Calculated properties

At the HSE06 level, TiVMo₂O₆ [R3] (uniaxial strain ∥ [0001]: +2%, transverse dimensions constant) (remark: doubtful) shows a largest atomic spin magnetic moment of 2.090 μB.
At the r2SCAN0 level, Gd₂CN₂O₂ [P3̄m1] shows a largest atomic spin magnetic moment of 6.811 μB.
According to B3LYP, VOF₂ [Imm2] (up-up-down-down spin configuration) has a largest atomic spin magnetic moment of 1.064 μB and an E − E(FM start) of -0.130 meV per V atom.
At the r2SCAN level, KNdSe₂ [R3̄m] (remark: not the ground state; doubtful: the cell isn't fully relaxed) shows a largest atomic spin magnetic moment of 2.756 μB.
At the PBEsol level, CsScMnCl₆ [P312] shows a largest atomic spin magnetic moment of 4.406 μB.
At the PBEsol level, MoSbF₆ [R3̄] shows a largest atomic spin magnetic moment of 2.529 μB.
At the DD-r2SCANH level, Na₂AuCoO₄ [Pm] (at 2 GPa) shows a largest atomic spin magnetic moment of 1.829 μB.
According to r2SCAN+rVV10, FePS4 [C2/m] has a largest atomic spin magnetic moment of 1.109 μB.
At the r2SCAN level, CoTiRhSe₄ [Cm] shows a largest atomic spin magnetic moment of 1.747 μB.
According to HSE06, PbMn₂Cl₆ [P3̄1m] has a largest atomic spin magnetic moment of 4.573 μB.
At the r2SCAN level, Ce₂Li₂O₂TeS [Imma] shows a largest atomic spin magnetic moment of 0.963 μB.
At the LDA level, MnCO₃ [P2/c] (spiral order, spins rotating in 120° steps) shows a largest atomic spin magnetic moment of 4.077 μB and a ΔE vs. the calculation with initially parallel spins of -29.33 meV per Mn atom. Experimentally, MnCO3 (calcite, R-3c) has an ordered moment of 5 μB (for Mn).
According to HSE06, Bi₃RuAl₂O₉ [P3̄m1] has a largest atomic spin magnetic moment of 0.824 μB.
At the r2SCAN+rVV10 level, AgFeBr₂I₂ [C2] shows a largest atomic spin magnetic moment of 3.784 μB.
According to r2SCAN, K2BaIrO4 [I-4m2] (-1% biaxial strain in the (001) plane) has a largest atomic spin magnetic moment of 1.667 μB, an energy relative to the unstrained structure of 2.457 meV per atom and a mean in-plane stress σ_∥ (positive = tensile) of -2.038 GPa.
According to TPSS, Ca₂CoZnO₂S₂ [P3m1] has a largest atomic spin magnetic moment of 2.203 μB.
According to PBEsol+SOC, UPtGa₅ [P4/mmm] (remark: doubtful) has a largest atomic spin magnetic moment of 0.484 μB. When UPtGa5 (P4/mmm) is measured, the ordered moment is 0.25 μB (for U).
According to r2SCAN, CsErCdTe₃ [Cmcm] has a largest atomic spin magnetic moment of 2.842 μB.
At the HSE06 level, Bi₂RuAlO₆ [R3̄] shows a largest atomic spin magnetic moment of 0.766 μB.
According to AM05, ZrV₂O₆ [Cm] (spin-parallel state) has a largest atomic spin magnetic moment of 1.093 μB.
According to HSE06, Sr₂SnRuO₆ [C2/m] has a largest atomic spin magnetic moment of 1.571 μB.
According to HSE06, Na₂Li₂MoO₄ [C2/m] (remark: doubtful: differences from other cells or methods may come from unequal k-meshes, smearings or other settings) has a largest atomic spin magnetic moment of 1.274 μB.
At the M11 level, MnS6F2 [C2/m] (-1.2% biaxial strain in the (010) plane) shows a largest atomic spin magnetic moment of 4.784 μB.
According to r2SCAN, Pu₂O₂S [P3̄m1] has a largest atomic spin magnetic moment of 4.949 μB.
At the LMBJ level, LiMgFeO₃ [Imm2] shows a largest atomic spin magnetic moment of 4.089 μB.
At the r2SCAN level, CoSnO₃ [R3̄] shows a largest atomic spin magnetic moment of 2.696 μB.
According to PBEsol+U, Cs3TbF6 [Fm-3m] has a largest atomic spin magnetic moment of 5.881 μB.
At the rev-vdW-DF2 level, CeBr₃ [Cmcm] shows a largest atomic spin magnetic moment of 0.986 μB.
According to HSE06, C6H23N3NiO7Se [P-1] (on the lattice of C6H23N3NiO7S) has a largest atomic spin magnetic moment of 1.730 μB.
At the PBEsol level, CsErO₂ [R3̄m] shows a largest atomic spin magnetic moment of 2.803 μB.
At the HSE06 level, Mn5Te4 [I4/m] (spins alternating (001) planes) shows a largest atomic spin magnetic moment of 4.391 μB.
At the WC level, NaTlMnH₆ [F4̄3m] (remark: not the ground state) shows a largest atomic spin magnetic moment of 2.812 μB.